DFT results

rev-vdW-DF2 run on beta-indium monoselenide, pressure: 2 GPa finished: theoretical band gap = 0.3 eV; vs measured: InSe (P63/mmc) at ambient pressure: band gap 1.27 eV (300 K, optical absorption)
HSE06 run on N-niobium pentoxide, (100)-plane biaxial strain: -1.5% finished: theoretical band gap = 3.4 eV; vs measured: unstrained Nb2O5 (phase not stated): band gap 3.4 eV (approximate)
HSE06 run on monoclinic AlIn4N3As2 in Cm, -1% strain applied along the [010] axis finished: theoretical band gap = 0.0 eV
evGW0@r2SCAN run on tetragonal TaAg2LiSe4 in I-4 finished: theoretical band gap = 2.3 eV